Calculated properties

HSE06 hybrid DFT run on cadmium cyanamide (#122), biaxial ε∥ = -0.75%, (100) plane finished: volume = 17.1 Å³/atom; vs experimental value: unstrained CdCN2 (R-3m): volume = 13.10 Å³/atom (diffraction)
r2SCAN+SOC run on Rb3AuC4N4 (#161) finished: volume = 22.2 Å³/atom
r2SCAN meta-GGA run on Al4Se3S2 (C2/m) finished: volume = 19.6 Å³/atom
DFT (PBEsol) run on BeCdSi2P4 (#82) finished: C13 = 66.07 GPa, C33 = 139.2 GPa, C44 = 66.55 GPa, Hill-averaged Poisson ratio = 0.255, vL (polycrystal) = 6.882 km s⁻¹, transverse elastic wave velocity in the polycrystal = 3.944 km s⁻¹
vdW-DF2 run on silver aluminum selenide (#84) finished: computed minimum direct band gap = 2.462 eV; vs experimental value: AgAlSe2 (I-42d): band gap = 2.55 eV
r2SCAN meta-GGA run on FrAuSe (Cmcm) finished: unit cell dimension a = 7.407 angstrom, lattice constant b = 8.820 angstrom, unit-cell parameter c = 7.108 angstrom, calculated density = 7.137 g cm⁻³, mean distance to the closest neighbouring atom = 2.858 angstrom, mean interatomic distance between selenium and its 2 nearest neighbouring atoms = 2.437 angstrom
PET-OMat-S (machine-learned potential) run on AgCuHgGeS4 (I-4) (remark: without LO-TO splitting) finished: highest optical phonon frequency at Γ = 342 1/cm
SevenNet-l3i5 (machine-learned potential) run on ZrSiO4 (I41/amd) finished: volume = 11.3 Å³/atom; vs experimental value: volume = 10.91 Å³/atom (diffraction)
HSE06@PBE run on LiBeAs (#129), +3% biaxial strain parallel to (100), zero out-of-plane strain finished: computed band gap = 1.50 eV
DFT (PBEsol) run on β-lead(II) oxide (remark: doubtful: it includes the strain energy of another functional's geometry) finished: E_form = -1.08 eV/atom; vs experimental value: formation enthalpy = -218.1 kJ/mol (massicot, 298.15 K)
HSE06 hybrid DFT run on Cu4S3O (#121) finished: E_form = -0.14 eV/atom
r2SCAN meta-GGA run on AgHg2GaSe4 (#121) (remark: doubtful: the gap is so narrow that the bands may be crossed or inverted) finished: computed minimum direct band gap = 0.019 eV